Simulation summary

At the r2SCAN level, GaAl5P5As [P3m1] (-3.6% biaxial strain in the (0001) plane) shows a V/N of 19.7 Å³ per atom.
At the HSE06 level, orthorhombic BeSeTeZn [Ima2] shows a V/N of 22.7 Å³ per atom.
At the r2SCAN level, UMn2Ge2 [I4/mmm] (+1.2% biaxial strain in the (001) plane) (remark: doubtful) shows a V/N of 19.0 Å³ per atom. In experiments on unstrained UMn2Ge2 (I4/mmm), the volume is 17.12 Å³/atom (diffraction).
At the CHGNet 0.3.0 (machine-learned potential) level, orthorhombic O4SiW [Pmmm] (Pmm2 order with 50% unlike pairs) shows a V/N of 10.2 Å³ per atom.
According to PET-MAD-S 1.6 (machine-learned potential), tetragonal C6GeSi5 [P-4m2] has a V/N of 10.6 Å³ per atom.
At the EAM (force field) level, orthorhombic Cu3Mo [Pmmn] (remark: doubtful: it relaxed to a cell whose proportions differ from the given one's by over 8%) shows a V/N of 13.5 Å³ per atom.
At the PBEsol level, VCuTe2 [P21/m] (spins parallel) shows a V/N of 21.7 Å³ per atom.
According to PBEsol, Fe5Pb [Cmmm] has a V/N of 13.0 Å³ per atom.
At the HSE06 level, hexagonal close-packed Nb shows a V/N of 18.4 Å³ per atom. In the lab, Nb (Im-3m) shows a volume of 18.07 Å³/atom (diffraction).
At the PBEsol level, orthorhombic OPbSn3 [Cmcm] shows a V/N of 23.0 Å³ per atom.
According to r2SCAN, orthorhombic CuRu4Ta3 [Pmmm] (-2% uniaxial strain along [001]) has a V/N of 15.0 Å³ per atom.
At the r2SCAN level, Pb2PtO2F2 [I4/mmm] shows a V/N of 15.8 Å³ per atom.
According to SevenNet-l3i5 (machine-learned potential), R-phase BiFeO3 (-2% biaxial strain in the (11-20) plane) has a V/N of 12.6 Å³ per atom. Experiment gives unstrained BiFeO3 (R3c) a volume of 12.47 Å³/atom (295 K, diffraction).
At the PET-OMat-S (machine-learned potential) level, tetragonal Al2CuIr4Mn [P4/mmm] shows a V/N of 13.6 Å³ per atom.
At the PET-OMAD-S (machine-learned potential) level, cubic BiCs2I6In [Fm-3m] shows a V/N of 46.9 Å³ per atom.
According to PBEsol, CdZrN2 [I41/amd] has a V/N of 12.6 Å³ per atom.
According to PBEsol, Mg6SiGe3 [Cm] has a V/N of 19.6 Å³ per atom.
According to HSE06+D3, triclinic C20H20S2 [P-1] has a V/N of 9.6 Å³ per atom. When it is measured, the volume is 10.03 Å³/atom (300 K, diffraction).
At the LDA level, tetragonal Ag2Cu2InSc2Sn [P-4m2] shows a V/N of 16.8 Å³ per atom.
At the LDA level, MgCdZn2O4 [R3m] (+2% biaxial strain in the (11-20) plane) shows a V/N of 12.6 Å³ per atom.
At the PBEsol level, monoclinic NbTa8V5 [Pm] shows a V/N of 16.0 Å³ per atom.
According to r²SCAN+D3(BJ), Ba2Mg2SiGe [Pmc21] has a V/N of 27.7 Å³ per atom.
At the PET-OMat-S (machine-learned potential) level, MnVPt6Ni [Fmm2] shows a V/N of 14.6 Å³ per atom.
According to PBEsol, pyrite N2Pt (+0.5% uniaxial strain along [001]) has a V/N of 9.2 Å³ per atom.
At the HSE06 level, rhombohedral AlAs4B3 [R3m] (+3% uniaxial strain along [1-100]) shows a V/N of 16.0 Å³ per atom.
At the MACE-MPA-0 (machine-learned potential) level, orthorhombic B4Ta3 [Immm] (+2.4% biaxial strain in the (001) plane) shows a V/N of 10.8 Å³ per atom. Experimentally, unstrained B4Ta3 (Immm) has a volume of 10.30 Å³/atom (diffraction).
At the r2SCAN level, Y2BiO2 [I4/mmm] (+3.6% uniaxial strain along [100]) shows a V/N of 20.4 Å³ per atom.
According to PET-OMat-S (machine-learned potential), monoclinic Au3NiW [C2/c] has a V/N of 16.0 Å³ per atom.
According to PET-OMat-S (machine-learned potential), monoclinic Ga2S3 has a V/N of 22.9 Å³ per atom. As measured, Ga2S3 (Cc) has a volume of 21.34 Å³/atom (294 K, diffraction).
At the SOGGA11 level, tetragonal Mg5Zr3 [I4/mmm] shows a V/N of 23.2 Å³ per atom.
According to PBEsol, orthorhombic Ga3InZn4Zr8 [Immm] (-1.5% biaxial strain in the (010) plane) has a V/N of 18.1 Å³ per atom.
At the SevenNet-l3i5 (machine-learned potential) level, tetragonal Co2Fe2MnPd [P4mm] shows a V/N of 12.2 Å³ per atom.